{"formula": "hexagonal tungsten carbide", "sg": "P-6m2", "xc": "CHGNet 0.3.0 (machine-learned potential)", "bulk modulus [GPa]": 225, "measured": "bulk modulus = 443 GPa (α-WC)"}
{"formula": "AlGaO3", "sg": "Pnma", "xc": "r2SCAN", "hole mass (harmonic mean over directions) [m_e]": 1.834}
{"formula": "WSiC2", "sg": "P3m1", "xc": "PBEsol", "volume [Å³/atom]": 11}
{"formula": "GaBAs2", "sg": "P-4m2", "case": "same cell size and shape as GaBP2", "xc": "LDA", "density of states within about 0.2 eV of the Fermi level [states/eV per atom]": 0.016}
{"formula": "cobalt(II) iodide", "case": "freestanding sheet", "xc": "rSCAN", "largest spin moment on one atom [μB]": 2.442}
{"formula": "alpha-sodium metavanadate", "sg": "C2/c", "case": "-1% biaxial strain parallel to (001)", "xc": "PBE", "energy relative to the unstrained cell [meV/atom]": 0.742, "mean in-plane stress, positive in tension [GPa]": -0.564}
{"formula": "MgHg2ZnO4", "sg": "Pmmm", "xc": "PBE", "density [g/cm³]": 8.881, "mean distance to the nearest neighbour [Å]": 2.324, "lattice constant a [Å]": 3.345, "lattice constant b [Å]": 4.648, "lattice constant c [Å]": 6.672, "mean distance from the Hg site to its 6 nearest neighbours [Å]": 2.350}
{"formula": "gallium tantalate", "sg": "C2", "xc": "HSE06@PBE", "computed band gap [eV]": 5.4, "measured": "GaTaO4 (P2/c): band gap = 4.61 eV (powder, diffuse reflectance)"}
{"formula": "Hf2Nb", "sg": "P-3m1", "case": "at a pressure of 1 GPa", "xc": "PBE", "volume [Å³/atom]": 21}
{"formula": "MgIn2HfO6", "sg": "P-3m1", "xc": "HSE06@PBE", "computed band gap [eV]": 3.0}
{"formula": "MgZnSi2N4", "sg": "Pc", "case": "at a pressure of 10 GPa", "xc": "HSE06@PBE", "computed band gap [eV]": 5.4}
{"formula": "In2SbAsSeTe5", "sg": "Pm", "xc": "PBE+D3(BJ)", "remark": "doubtful", "density of states within about 0.2 eV of the Fermi level [states/eV per atom]": 0.237}
{"formula": "ordered In0.5Al1.5O3", "sg": "R3", "xc": "revTPSS", "mean electron mass [m_e]": 0.34}
{"formula": "ordered Hf0.5Zr0.5O2", "sg": "P-4m2", "case": "at a pressure of 6 GPa", "xc": "PBE", "remark": "without LO-TO splitting", "top optical phonon [cm-1]": 659}
{"formula": "γ-TeO2", "sg": "P212121", "case": "+2% biaxial strain in the (100) plane", "xc": "SevenNet-l3i5 (machine-learned potential)", "volume [Å³/atom]": 17, "measured": "unstrained TeO2 (P212121): volume = 15.23 Å³/atom (diffraction)"}
{"formula": "Y2ScAlO6", "sg": "P-6m2", "xc": "AM05", "energy of formation [eV/atom]": -3.4}
{"formula": "W2CrO9", "sg": "Cmmm", "xc": "PBEsol", "density of states within about 0.4 eV of the Fermi level [states/eV per atom]": 0.249}
{"formula": "MgZnAsI", "sg": "P3m1", "xc": "PET-MAD-S 1.6+D3(BJ) (machine-learned potential)", "energy of formation [eV/atom]": -0.7}
{"formula": "PdSi4", "sg": "Ccce", "xc": "PET-OMAD-S (machine-learned potential)", "volume [Å³/atom]": 15}
{"formula": "Mg2TiSiO6", "sg": "R3", "case": "-0.8% biaxial strain parallel to (10-10)", "xc": "rigid-ion Morse (force field)", "energy relative to the unstrained cell [meV/atom]": 1.309, "mean in-plane stress, positive in tension [GPa]": -2.689}
{"formula": "cadmium chloride", "sg": "R-3m", "xc": "optB88-vdW", "volume [Å³/atom]": 25, "measured": "volume = 24.94 Å³/atom (diffraction)"}
{"formula": "Ga2Al2SbPAs2", "sg": "Aem2", "case": "-3% biaxial strain parallel to (010)", "xc": "LDA", "mean electron mass [m_e]": 0.14}
{"formula": "Eu2Cu5Si8", "sg": "P-3m1", "xc": "PBE+U", "largest spin moment on one atom [μB]": 6.710}
{"formula": "Pb2ZrSnO6", "sg": "Fm-3m", "xc": "PW91", "remark": "doubtful: it includes the strain energy of another functional's geometry", "energy of formation [eV/atom]": -2.0}
{"formula": "Sc3V3Tl2C2", "sg": "P-4m2", "xc": "r2SCAN", "net moment [μB/atom]": 0.6}
{"formula": "zincblende cadmium telluride", "xc": "PBEsol", "lattice constant a [Å]": 6.489, "density [g/cm³]": 5.834, "mean distance to the nearest neighbour [Å]": 2.810, "measured": "a = 6.48 Å (β, cubic), density = 5.87 g/cm³ (zincblende)"}
{"formula": "manganese diselenide", "sg": "Fd-3m", "case": "same cell size and shape as MnS2", "xc": "HSE06", "computed band gap [eV]": 0.0}
{"formula": "HfNi2Sb", "sg": "P63/mmc", "xc": "PBE", "density of states within about 0.2 eV of the Fermi level [states/eV per atom]": 0.675}
{"formula": "Ti2AgAl5", "sg": "P2", "xc": "PBE", "volume [Å³/atom]": 17}
{"formula": "ordered Ge2.5Si0.5N4", "sg": "I-4", "case": "-2.4% biaxial strain parallel to (001)", "xc": "PBEsol", "volume [Å³/atom]": 11}
{"formula": "In4Ga2P3As3", "sg": "Cm", "case": "+3% biaxial strain in (001), no Poisson relaxation", "xc": "LDA", "energy relative to the unstrained cell [meV/atom]": 20.77, "mean in-plane stress, positive in tension [GPa]": 4.325}
{"formula": "BaPbFeBiO6", "sg": "F-43m", "xc": "MACE-MPA-0 (machine-learned potential)", "volume [Å³/atom]": 14}